DFT results

## Ga3Al2P5 (space group R3m), (11-20) surface, 7.8 Å film
HSE06+D3(BJ) results
electron affinity (EA): 3.99 eV

## rock-salt NaBr (space group Fm-3m), (001) surface, 5.9 Å film
PBEsol results
electron affinity (EA): 2.18 eV
experiment: NaBr (Fm-3m): electron affinity 0.4 eV (experimental parameter quoted from the review by Poole et al.)

## Tl2BiSbSe4(010) surface (space group C2/m), t_film = 4.2 Å
PBEsol results
electron affinity (EA): 3.32 eV

## PbSnO2 (space group Imma), (110) surface, 7.9 Å film
HSE06@PBE results
electron affinity (EA): 3.04 eV

## yttrium scandium indium nitride (YSc2InN4) (space group I-4m2), (100)-oriented surface, t_film = 9.3 Å
PBE results
electron affinity (EA): 2.70 eV

## arsenic (space group Cmce), 2D sheet, layer count 3
optB88-vdW results
electron affinity (EA): 4.28 eV

## tungsten molybdenum oxide (WMoO6) (space group Pm), 2D sheet, layer count 2
rev-vdW-DF2 results
remark: doubtful
electron affinity (EA): 7.21 eV

## HgCdSTe(11-20) surface (space group P3m1), t_film = 4.4 Å
HSE06 results
electron affinity (EA): 3.48 eV

## Sn2GeSi(11-20) surface (space group R3m), film thickness: 4.3 Å, termination: H
PBEsol results
electron affinity (EA): 3.22 eV

## Zn2SeTe(11-20) surface (space group R3m), t_film = 6.2 Å
PBE+D3 results
electron affinity (EA): 3.34 eV

## beta-silicon nitride(0001) surface (space group P6_3/m), t_film = 4.4 Å
r2SCAN results
electron affinity (EA): 4.46 eV
experiment: Si3N4 (amorphous): electron affinity 2.1 eV

## Ge2SiP3 (space group Cm), 2D sheet, layer number N = 1
PBE+D3(BJ) results
electron affinity (EA): 3.93 eV

## gamma-gallium(II) selenide, 2D sheet, layer number N = 1
r2SCAN+D3(BJ) results
electron affinity (EA): 3.50 eV
experiment: GaSe (phase not stated): electron affinity 3.35 eV

## anatase-type ZrO2 (space group I41/amd), (110) surface, 4.3 Å film
PBE results
electron affinity (EA): 2.56 eV
experiment: ZrO2 (phase not stated): electron affinity 2.5 eV

## aluminum gallium nitride (AlGaN2) (space group P-4m2), (100)-oriented surface, t_film = 14.1 Å
PBE results
electron affinity (EA): 3.49 eV

## sodium lithium gallium arsenide (Na2LiGaAs2) (space group Cmce), (110)-oriented surface, t_film = 13.9 Å
LDA results
electron affinity (EA): 3.53 eV